Compound; Symmetry; System; Theory; Remark; Static εr; measured
Ba1 N2 Si1; I4̄2d; (110) biaxial strain, ε = +0.8%; PBEsol; -; 26; -
N1 O1 Sb1; P3₂; -; PBEsol; doubtful; 10; -
Al4 S4 Se1 Te1; Imm2; -; r2SCAN; -; 7; -
NaRhTe2; R-3m; -; PBEsol; doubtful; 26; -
F3 N1 Sr3; Pm3̄m; -; PBEsol; doubtful; 15; -
Al1 Cs1 H6 Na1 Rb1; F4̄3m; -; r2SCAN; -; 8; -
F6 Ge1 Sr1; Fm3̄m; (111) biaxial strain, ε = -2.4%; PBEsol; -; 5; -
Y2Na2S2TeSe; Amm2; -; r²SCAN+D3(BJ); -; 18; -
O7 P2 Sr2; C2/m; +1.12% shear deformation between [001] and [010]; r²SCAN+D4; -; 8; unstrained O7 P2 Sr2 (α, Pnma): static permittivity 7.1 (ceramic, microwave frequency)
β-TeO₃; -; ε_[0001] = +2%, uniaxial; r2SCAN; -; 13; -
Zn2SiO4-III; Pnma; -; PBEsol; -; 7; Zn2SiO4 (R-3): static permittivity 6.6 (polycrystal, millimetre-wave dielectric measurement)
Cd2 Mg1 S3; P3̄m1; -; AM05; -; 25; -
Br1 I2 Rb3; P3̄m1; constrained to the K₃BrI₂ lattice; PBEsol; -; 5; -
As2 Ca1 O8 Pt1; C2/m; -; r2SCAN; -; 16; -
Ba2AuP; Fm-3m; -; r2SCAN; -; 33; -
S1 Se1 Te2 Zn4; I4̄2m; -; PBEsol; doubtful; 11; -
Cd1 Mg2 Se5 Zn2; R3m; -; PBEsol; doubtful; 9; -
MgAl2SnO6; R3; -; PBEsol; -; 11; -
Au2 Ga2 S3 Se1; Cm; -; r²SCAN+D3(BJ); -; 9; -
F6 Na2 Sn1; P3̄1m; -; PBEsol; -; 5; -
Ag2 C3 Cu1 N3 S3; Cm; -; r2SCAN; -; 6; -
orthorhombic SrPbO3; Pnma; -; PBEsol; doubtful; 24; -
Ba2 O3 Sr1; Immm; -; PBEsol; -; 58; -
Al1 As4 Ga1 In1 Y1; Pm; -; r2SCAN; doubtful; 13; -
Al1 In1 O6 Y2; P2₁/c; constrained to the Sc₂AlInO₆ lattice; r2SCAN; -; 14; -
MgZn3Se3Te; Amm2; +1.5% biaxial strain in the (001) plane; PBEsol; doubtful; 10; -
Cs2ScBiTe4; P2/m; -; r2SCAN; -; 20; -
F1 In1 Mo1 O4; C2/m; -; PBEsol; -; 6; -
B1 CaO; -; +5.4% shear deformation between [110] and [001]; PBEsol+D3(BJ); -; 15; unstrained CaO (NaCl type, Fm-3m): static permittivity 12
Ga1 Li1 Se2; I4̄2d; -; r²SCAN+D4; -; 8; -
Sr2HfSe4; Pbam; on the lattice of Sr2HfS4; r2SCAN; doubtful; 19; -
Cl1 F3 Pd1 Rb2; Amm2; -; r²SCAN+D3(BJ)-ATM; -; 5; -